Computed values

BLYP+D3(BJ) gives CaZnSbH [R3m, rhombohedral] a calculated bandgap energy of 0.28 eV. optPBE-vdW gives the (10$\bar{1}$1) surface of BaMg$_{3}$ [P6$_{3}$/mmc, hexagonal] (8.2 Å thick layer) a calculated bandgap energy of 0.00 eV. HISS predicts that ordered SnTe$_{0.25}$S$_{1.75}$ [Fmm2, orthorhombic] has a calculated bandgap energy of 1.43 eV. r²SCAN predicts that the (11$\bar{2}$0) surface of wurtsalt ZnZrN$_{2}$ (6.5 Å thick layer) has a calculated bandgap energy of 2.51 eV. HSE gives the (110) surface of FeCo$_{2}$Ni$_{2}$ [I4mm, tetragonal] (7.0 Å thick layer) a calculated bandgap energy of 0.00 eV. HSE12 gives the (11$\bar{2}$0) surface of KVSe$_{2}$ [P6$_{3}$/mmc, hexagonal] (3.5 Å thick layer) (remark: doubtful: the cells may differ in a second way, such as a distortion that only some of them made, so their differences needn't come from the stated change) a calculated bandgap energy of 1.97 eV. rev-vdW-DF2 predicts that HfTiTeS2Se [P1] has a calculated bandgap energy of 0.00 eV. r²SCAN predicts that RhCo$_{3}$Ir$_{5}$ [Imm2, orthorhombic] has a calculated bandgap energy of 0.00 eV. r2SCANh predicts that Sr$_{2}$Sc$_{2}$Ag$_{2}$TeSe$_{5}$ [Cm, monoclinic] has a calculated bandgap energy of 1.84 eV. rVV10 gives an ultrathin sheet of tantalum diselenide [R$\bar{3}$m, rhombohedral] (4L) a calculated bandgap energy of 0.00 eV. In the lab, bulk TaSe2 (P63/mmc) shows a band gap of 0 eV (a metal, no gap). GGA-PBEsol predicts that ordered Mn$_{3}$Ge$_{0.5}$Sn$_{0.5}$ [Pm$\bar{3}$, cubic] has a calculated bandgap energy of 0.00 eV. HSE gives Sn$_{2}$GeSi$_{3}$C$_{2}$ [Pmm2, orthorhombic] a calculated bandgap energy of 0.00 eV. r²SCAN gives the (110) surface of Nb$_{4}$Mo$_{3}$Cr [P4/mmm, tetragonal] (6.7 Å thick layer) a calculated bandgap energy of 0.00 eV. WC gives Ba$_{4}$YO$_{5}$ [I4, tetragonal] a calculated bandgap energy of 0.00 eV. revTPSS predicts that the (10$\bar{1}$0) surface of silicon dioxide [R32, rhombohedral] (4.6 Å thick layer) has a calculated bandgap energy of 3.88 eV. In the lab, bulk SiO2 (amorphous, fused silica) shows a band gap of 9.0 eV (298 K). HSE gives the (110) surface of FeRh2In [Fm-3m] (8.7 Å film) a calculated bandgap energy of 0.00 eV.